DFT (PBE) gives HfNiAs [Pnma, #62] a largest local spin magnetic moment μ_spin of 0.000 μ_B. DFT (PBE) gives paraelectric hexagonal YMnO3 [P63/mmc] a largest local spin magnetic moment μ_spin of 3.934 μ_B. When YMnO3 (hexagonal ferroelectric, P63cm) is measured, the ordered moment is 3 μB (for Mn, neutron diffraction). DFT (PBEsol) predicts that ScCrH2 [Pmmm, #47] (at the lattice parameters of ScVH2) (remark: doubtful) has a largest local spin magnetic moment μ_spin of 1.567 μ_B. DFT (PBEsol) predicts that LiCoF4 [P21/c] (+2% uniaxial strain along [100]) (remark: not the ground state) has a largest local spin magnetic moment μ_spin of 3.102 μ_B. Experimentally, LiCoF4 (P21/c) has an ordered moment of 3.62 μB (for Co, at 2 K, by neutron diffraction, on a powder). DFT (PBEsol) predicts that ilmenite-type NiMnO3 [R-3, #148] has a largest local spin magnetic moment μ_spin of 2.449 μ_B. Measurements on it find an ordered moment of 2.2 μB (for Mn, neutron diffraction). PBE+D2 gives lithium iron phosphate [Fdd2, #43] a largest local spin magnetic moment μ_spin of 3.295 μ_B. In experiments on LiFePO4 (olivine, Pnma), the ordered moment is 3.93 μB (single crystal, for Fe, 10 K, single-crystal neutron diffraction). DFT (PBE) predicts that manganese dioxide [P42nm, #102] ((001) in-plane biaxial strain of +1%) has a largest local spin magnetic moment μ_spin of 2.513 μ_B, a ΔE vs. the undeformed cell of 1.903 meV/atom and a mean in-plane stress (negative in compression) of 3.569 GPa. Experimentally, unstrained MnO2 (P42/mnm) has an ordered moment of 2.34 μB (for Mn). revTPSS gives alpha-quartz-type FePO4 [P3121] (remark: not the ground state) a largest local spin magnetic moment μ_spin of 4.000 μ_B. Experiment gives FePO4 (Pnma) an ordered moment of 4.15 μB (for Fe, at 2 K, by neutron diffraction, on a powder). HSE03 predicts that rutile vanadium dioxide [P42/mnm, #136] has a largest local spin magnetic moment μ_spin of 1.035 μ_B. PBE+U gives Sr2MnAlF9 [P21, #4] a largest local spin magnetic moment μ_spin of 4.660 μ_B. PBE+U predicts that MnHgVO4 [Cmcm, #63] has a largest local spin magnetic moment μ_spin of 4.610 μ_B. DFT (PBE) gives Lu2Hf2Ni3As8 [P-4m2, #115] a largest local spin magnetic moment μ_spin of 0.000 μ_B. DFT (PBE) gives Sr4Ni7Sn9 [P-4m2, #115] a largest local spin magnetic moment μ_spin of 0.000 μ_B. PBE+U gives TlMnZrF7 [Cmcm, #63] a largest local spin magnetic moment μ_spin of 4.690 μ_B. r2SCAN meta-GGA predicts that V2SnO5 [Cmc21, #36] has a largest local spin magnetic moment μ_spin of 1.800 μ_B. DFT-LDA gives PbMnI4 [R-3m] (-0.5% biaxial strain in the (0001) plane) a largest local spin magnetic moment μ_spin of 4.762 μ_B. PBE+U predicts that Cs4CrSbO5 [Cm, #8] has a largest local spin magnetic moment μ_spin of 2.880 μ_B. r2SCAN meta-GGA predicts that CaCoP2O7 [P-1, #2] has a largest local spin magnetic moment μ_spin of 2.720 μ_B. mBJ predicts that rutile nickel fluoride [P42/mnm, #136] has a largest local spin magnetic moment μ_spin of 1.859 μ_B. When it is measured, the ordered moment is 2 μB (tetragonal, for Ni, 23 K). DFT-LDA predicts that ZrVN2 [P4/mmm, #123] (remark: doubtful) has a largest local spin magnetic moment μ_spin of 0.000 μ_B. r2SCAN+D3(BJ) gives copper(II) fluoride [Pbca, #61] (-1% uniaxial deformation along [100]) a largest local spin magnetic moment μ_spin of 0.742 μ_B, a ΔE vs. the undeformed cell of 0.281 meV/atom and a uniaxial stress (+ tensile, − compressive) of -0.806 GPa. In experiments on unstrained CuF2 (monoclinic distorted rutile, P21/c), the ordered moment is 0.75 μB (for Cu, neutron powder diffraction). revPBE predicts that Mn6PbGeC2 [P4/mmm] has a largest local spin magnetic moment μ_spin of 2.930 μ_B. PBE+U gives lithium gadolinium fluoride [Cmcm, #63] a largest local spin magnetic moment μ_spin of 6.840 μ_B. HSEsol gives CdMnSSe [Cm] (+1.2% shear strain between [010] and [001]) a largest local spin magnetic moment μ_spin of 4.400 μ_B. r2SCAN meta-GGA predicts that Sr2GaMnO5F [Pmmm, #47] (shear strain of +3% between the [100] and [001] directions) (remark: not the ground state) has a largest local spin magnetic moment μ_spin of 2.445 μ_B. PBE+U predicts that Sr2MoVO6 [Fmm2] has a largest local spin magnetic moment μ_spin of 1.760 μ_B. DFT (PBEsol) gives SrLaFeO4 [Cmcm, #63] (remark: doubtful) a largest local spin magnetic moment μ_spin of 2.824 μ_B. Experiment gives SrLaFeO4 (K2NiF4 type, I4/mmm) an ordered moment of 4.96 μB (single crystal, for Fe). HSE06 hybrid DFT predicts that chromium(II) sulfide [P63/mmc, #194] has a largest local spin magnetic moment μ_spin of 3.102 μ_B. In the lab, CrS (C2/c) shows an ordered moment of 3.4 μB (for Cr, 77 K). r2SCAN meta-GGA predicts that HgMnFeO4 [Pc, #7] has a largest local spin magnetic moment μ_spin of 4.040 μ_B. r2SCAN meta-GGA predicts that NaCoMo2O8 [P-1, #2] has a largest local spin magnetic moment μ_spin of 3.080 μ_B. DFT (PBE) predicts that HfCrSi [Pnma, #62] has a largest local spin magnetic moment μ_spin of 0.000 μ_B. DFT (PBEsol) gives Pb2FeNbO6 [Pmm2, #25] (AFM stacking of FM (010) layers) a largest local spin magnetic moment μ_spin of 3.187 μ_B and a ΔE relative to the FM-initialized calculation of 0.83 meV per Fe atom. Experiment gives PbFe0.5Nb0.5O3 (alloy, rhombohedral perovskite, R3) an ordered moment of 2.55 μB (polycrystal, for Fe, 4.2 K, neutron diffraction).